Calculated properties

With Boltzmann equation in r2SCAN+U, we obtain for monoclinic Cu3PdO3 (space group No. 15) (temperature: 300) an average frequency-normalised phonon broadening at 300 K from r2SCAN+U Boltzmann transport calculations of 0.92 % and a relative contribution of phonon coherences to the lattice thermal conductivity at 300 K (BTE, r2SCAN+U) of 1.71 %.
Calculations on tetragonal Mn2NiBe (space group No. 129) with r2SCAN meta-GGA yield a K0 of 104 GPa.
Calculations on orthorhombic BiNbOF6 (space group No. 39) with r2SCANh yield a volume of 15.6 Å³ per atom.
With r2SCAN+rVV10, we obtain for trigonal TaV2Se6 (space group No. 162) a site magnetic moment (max.) of 1.54 μ_B, a net magnetization of 0.18 T, a magnitude of the spin polarisation of the Fermi-level density of states of 84 % and an energy by which FM order is favored over the best competing order of 9 meV per magnetic atom.
Calculations on Hf3C2N (space group I4/mmm) with r2SCAN meta-GGA yield a net magnetic moment μ of 0.00 Bohr magnetons per atom.
With r2SCAN+rVV10, we obtain for cubic ScNi (space group No. 221) a volume of 15.4 Å³ per atom. Measurements on it find a volume of 15.94 Å³/atom (diffraction).
With phonons alone in r2SCAN, at 300 K, we obtain for orthorhombic TiNbGe4 (space group No. 22) (spin-orbit: if heavy) an intrinsic (phonon-limited) resistivity ρ at 300 K of 22.97 μΩ cm and a conduction-electron mean free path at 300 K calculated with r2SCAN plus any correction for spin-orbit interaction of 9.1 nm.
Calculations on Cs2WO4 (space group Pnma) with r2SCAN meta-GGA yield a formation enthalpy of -2.38 eV per atom.